Computed values

At the rVV10 level, a two-dimensional (2D) nanosheet of monoclinic Hf1 S9 Se1 Sn4 in #8 (1 monolayer) shows an ionization energy of 6.3 eV.
According to r2SCAN meta-GGA, Hf substituting for Ti (14-fold site) in Ti5Si4 in P41212 (1 in 20) has a density of states within about 0.4 eV of the Fermi level of 0.593 states/eV per atom.
According to r2SCAN meta-GGA, a P atom occupying a Te lattice site in cubic zirconium telluride (Zr7Te) in #225 (on 1 of 4 sublattice sites) has a density of states within about 0.4 eV of the Fermi level of 1.120 states/eV per atom.
According to DFT (PBEsol), monoclinic ordered Ga0.2Al0.8As0.4Sb0.6(010) surface in #8 (6.3 Å thick layer) has a surface energy of 0.7 J/m².
According to rev-vdW-DF2, a (10-10)-oriented surface of trigonal hafnium indium nitride (Hf6In2N) in #164 (10.8 Å thick layer) (remark: doubtful: it includes the strain energy of another functional's geometry) has a surface energy of 1.8 J/m².
According to TM, trigonal Al2 As1 B1 P2 in #156 (remark: doubtful: it includes the strain energy of another functional's geometry) has a formation energy of -0.2 eV per atom.
At the HSE06 hybrid DFT level, the (001) surface of RbO4I in I41/a (12.9 Å film) shows an electron affinity of 4.2 eV.
According to r2SCAN meta-GGA, the (100) surface of ScAsTe in P4/nmm (3.9 Å film) has an ionization energy of 5.2 eV.
According to r2SCAN meta-GGA, substitutional Ir (site 2 of 2) in 4H-Ag in #194 (on 1 of 36 sublattice sites) has a lattice constant a of 2.905 Å, a lattice constant c of 9.412 Å, a mean distance from the doped site to its 12 nearest neighbours of 2.870 Å and a change in volume per atom of -0.699 %.
According to DFT (PBEsol), triclinic silver palladium tin fluoride (Ag2PdSnF8) in #2 (remark: without LO-TO splitting) has a highest zone-center phonon of 564 cm⁻¹.
According to HSE12s, tetragonal Mo-Pd-Al compound MoPd6Al in #123 has a density of states within about 0.4 eV of the Fermi level of 0.302 states/eV per atom, a spin polarisation near the Fermi level of 40.52 % and a largest spin moment on one atom of 1.666 μB.
At the SG4 level, a (11-20)-oriented surface of hexagonal calcium platinum arsenide (CaPtAs) in #187 (4.2 Å thick layer) shows a calculated band gap of 0.0 eV. Measurements on bulk CaPtAs (I41md) find a band gap of 0 eV (a metal, no gap).
At the HSE06 hybrid DFT level, a neutral Ba vacancy in Ba2Pd6BSb in C2/m (30-atom cell) shows a density of states within about 0.4 eV of the Fermi level of 0.379 states/eV per atom.
According to r²SCAN+rVV10, monoclinic ordered PbSnTe1.5Se0.5 in #8 has a volume of 32 Å³ per atom.
According to vdW-DF-C09, rhombohedral Ru-Rh compound Ru5Rh(10-10) surface in #155 (6.7 Å thick layer) has a work function of 4.4 eV.
At the PBEsol+DMFT level, a (110)-oriented surface of monoclinic iron cobalt antimonide (FeCoSb4) in #10 (11.2 Å thick layer) shows a calculated band gap of 0.0 eV.
According to DFT (PBEsol), tetragonal Mg-La-Zn compound Mg2LaZn4(100) surface in #139 (6.9 Å thick layer) (remark: doubtful) has a density of states within about 0.2 eV of the Fermi level of 0.789 states/eV per atom.
At the vdW-DF3-opt1 level, triclinic F1 In1 O3 Se1(001) surface in #2 (19.6 Å thick layer) shows an ionization energy of 7.2 eV.
At the N12-SX level, trigonal Cl2 I1 K3(11-20) surface in #164 (6.9 Å thick layer) shows an electron affinity of 1.4 eV.
According to DSH, Sb substituting for Mg in MgLa2GeO6 in R-3 (1 in 7) has a calculated gap between filled and empty levels of 2.166 eV, a net spin moment of the cell of 1 μB and a largest spin moment on one atom of 0.156 μB.
At the HSE06 hybrid DFT level, tetragonal Mn-Co compound MnCo4(100) surface in #87 (8.2 Å thick layer) (remark: doubtful: it includes the strain energy of another functional's geometry) shows a surface energy of 1.9 J/m².
According to DFT (PBEsol), a (11-20)-oriented surface of hexagonal yttrium tantalum nitride (YTaN2) in #194 (4.7 Å thick layer) has a work function of 3.2 eV.
At the OFR2 level, a (010)-oriented surface of monoclinic silver tin selenide (Ag5SnSe6) in #12 (17.3 Å thick layer) shows a calculated band gap of 0.0 eV.
According to PBEsol+DMFT, Ga substituting for Fe in FeSi in Pm-3m (1 in 16) has a largest lasting moment of a d shell in the paramagnet of 0.208 μB and a largest instantaneous moment of a d shell of 1.599 μB.
According to DFT (PBEsol), monoclinic ordered KTe0.5Se1.5 in #14 has a volume of 35 Å³ per atom.
At the SOGGA level, a Sn atom occupying a Te lattice site in trigonal platinum telluride (PtTe2) in #164 (dopant: Sn, 2.78%) shows a density of states within about 0.4 eV of the Fermi level of 0.356 states/eV per atom.
At the HSE06 hybrid DFT level, a Cu atom occupying a Ni lattice site (11-fold site) in tetragonal manganese nickel phosphide (MnNi5P) in #123 (on 1 of 20 sublattice sites) (remark: doubtful) shows a substitution energy of 0.5 eV.
At the AM05 level, cubic Sc-Ag-Cu-In compound ScAgCuIn(110) surface in #216 (13.8 Å thick layer) shows a density of states within about 0.2 eV of the Fermi level of 0.543 states/eV per atom.
At the MACE-MPA-0 (machine-learned potential) level, Cu2NiAsS4 in I-42m shows a bulk modulus of 60 GPa.
At the DFT (PBEsol) level, a Zr atom occupying a Ti lattice site in trigonal titanium vanadium indium carbide (TiV3In2C2) in #156 (on 1 of 4 sublattice sites) shows a substitution energy of 0.4 eV.
At the DFT (PBEsol) level, a (101) film of PtIn2 (about 11 Å thick, with Al for the outermost In) (remark: doubtful) shows a density of states within about 0.2 eV of the Fermi level of 0.493 states/eV per atom.
At the SCAN+rVV10 level, tetragonal barium palladium copper nitride (Ba2PdCuN) in #123 shows a density of states within about 0.4 eV of the Fermi level of 0.254 states/eV per atom.